DFT results

DFT (PBEsol) predicts that ordered CuIn0.5Al0.5O2 [P2/m] (remark: doubtful) has a low-frequency dielectric constant of 9.5.
DFT (r2SCAN) gives hexagonal LaBr3 [P6_3/m] a cell volume per atom of 31.8 Å^3/atom. Experiment gives it a volume of 30.98 Å³/atom (diffraction).
PBE+U gives Ba2GdTl10In [Immm] a cell volume per atom of 32.4 Å^3/atom.
GW (G0W0@PBE) predicts that 4H-SiC [P6_3mc] (uniaxial [0001] strain of -3%, laterally clamped) has a calculated energy gap of 2.96 eV. In experiments on unstrained SiC (4H, P63mc), the band gap is 3.26 eV (below 5 K).
DFT (PBE) gives SrSnS3 [Pnma] a formation enthalpy of -1.01 eV atom⁻¹.
DFT (PBE) gives Sr3Ti2SnO9 [P4/mmm] (remark: doubtful) a harmonic average of the effective mass of holes over crystal directions of 1.189 m₀.
hybrid DFT (HSE06) gives InGaAlP3 [Imm2] (in the InGaAlAs3 lattice) a calculated minimum direct energy gap of 1.411 eV.
PET-OMat-S+D3(BJ) (machine-learned potential) gives Se [P3_121] a cell volume per atom of 25.3 Å^3/atom. Experiment gives it a volume of 27.10 Å³/atom (diffraction).
DFT (PBEsol) gives Li3N [P6/mmm] (+2% biaxial strain in the (0001) plane, other dimensions held) a strain energy of 3.957 meV per atom and a direction-averaged in-plane stress σip (positive for tension) of 2.860 GPa.
DFT (PBE) gives PbGe [F-43m] (remark: without LO-TO splitting) a highest-frequency Γ mode without LO–TO splitting of 167 cm^-1.
GFN1-xTB (tight binding) gives LiAg7 [Fm-3m] (shear strain of +1.5% between the [001] and [110] directions) a strain energy of 0.302 meV per atom and a shear stress τ of 0.398 GPa.
PET-OMat-S (machine-learned potential) predicts that ordered Sc0.25Al0.25Ga0.5N [Pm] has a formation enthalpy of -0.99 eV atom⁻¹.
DFT (PBEsol) gives Mn2ZrTiO6 [R3] a calculated minimum direct energy gap of 1.446 eV.
PET-OMat-S (machine-learned potential) gives KBa2PCl2 [P-6m2] an elastic stiffness coefficient c44 of 9.82 GPa.
PET-OMat-S+D3(BJ) (machine-learned potential) predicts that MoSeS [P-3m1] ((0001)-plane biaxial strain: +1.6%) has a cell volume per atom of 19.0 Å^3/atom.
GFN1-xTB (tight binding) gives NbWS2Se2 [P-6m2] (at 2 gigapascals) a DOS within ~0.2 eV of EF of 0.821 states/eV per atom.